Calculations on tetragonal GaIn4P4As (I-4m2, tetragonal) with GFN1-xTB (tight binding) yield a bulk modulus K of 67 GPa.
Calculations on DyAgSe2 (R-3m) with AM05+U (remark: doubtful: the run may have ended in a false, metastable or unconverged electronic or spin state) yield a N(E) within ~0.2 eV of E_F of 1.421 states/eV per atom, a ⟨v_F⟩ of 1.247 10⁵ m/s, a spin polarization near the Fermi level of -73.06 % and a largest local spin magnetic moment μ_spin of 4.594 μ_B.
With HSE12s, we obtain for HfIrSb (P4/nmm) a theoretical E_gap of 0.00 eV.
Calculations on tetragonal CoLaGe3 (I4mm, tetragonal) with LDA yield a volume per atom of 17.7 Å^3/atom. As measured, it has a volume of 18.67 Å³/atom (diffraction).
With vdW-DF3-opt1, we obtain for tetragonal V5S2 (I4/mmm, tetragonal) a volume per atom of 13.7 Å^3/atom.
Calculations on tetragonal CdBeSiO4 (I-4, tetragonal) with HSE06 yield a theoretical E_gap of 4.83 eV.
Calculations on orthorhombic SnPb3S2Se2 (Pmm2, orthorhombic) (+1% uniaxial strain along [100]) with r²SCAN yield a theoretical E_gap of 0.25 eV.
Calculations on C54 TiGe2 (Fddd, orthorhombic) (-0.5% biaxial strain in the (010) plane) with rVV10+SOC yield a N(E) within ~0.2 eV of E_F of 0.384 states/eV per atom, an energy difference ΔE with respect to the unstrained lattice of 0.816 meV atom⁻¹ and an avg. in-plane stress (+ = tension) of -1.577 GPa.
Calculations on rhombohedral ZnMgCu7Ca3 (R-3m, rhombohedral) (R-3m order with 100% unlike pairs) with PET-OMat-S (machine-learned potential) yield a G_H of 24.38 GPa, a Young's modulus (Voigt–Reuss–Hill average) of 64.84 GPa, an ω_max(Γ) of the simulation cell of 302.3 cm^-1, an energy difference ΔE with respect to the R3m ordered configuration of 0.381 meV atom⁻¹, a Poisson's ratio (Hill) of 0.330 and a polycrystalline longitudinal sound velocity of 4.281 km s⁻¹.
Calculations on rhombohedral PbB2ZrO6 (R-3, rhombohedral) (at 4 GPa) with PBEsol yield a theoretical minimum direct band gap of 3.938 eV.
Calculations on rock-salt SrO (Fm-3m, cubic) with rigid-ion Morse (force field) yield a polycrystalline longitudinal sound velocity of 5.102 km s⁻¹, a polycrystalline transverse sound velocity of 2.868 km s⁻¹ and an elastic-constant Debye temperature T_D of 369.3 K. Experimentally, SrO (Fm-3m) has a longitudinal speed of sound of 5.817 km/s (rock salt, single crystal, 298 K, Hill average from single-crystal constants, ultrasonic pulse), a transverse speed of sound of 3.435 km/s (rock salt, single crystal, 298 K, Hill average from single-crystal constants, ultrasonic pulse) and a Debye temperature of 438.1 K (rock salt, 298 K, from elastic constants, Hill average of single-crystal elastic constants, ultrasonic pulse).
Calculations on Sr2Zr3O8 (C2/m) with rigid-ion Morse (force field) yield a volume per atom of 15.9 Å^3/atom.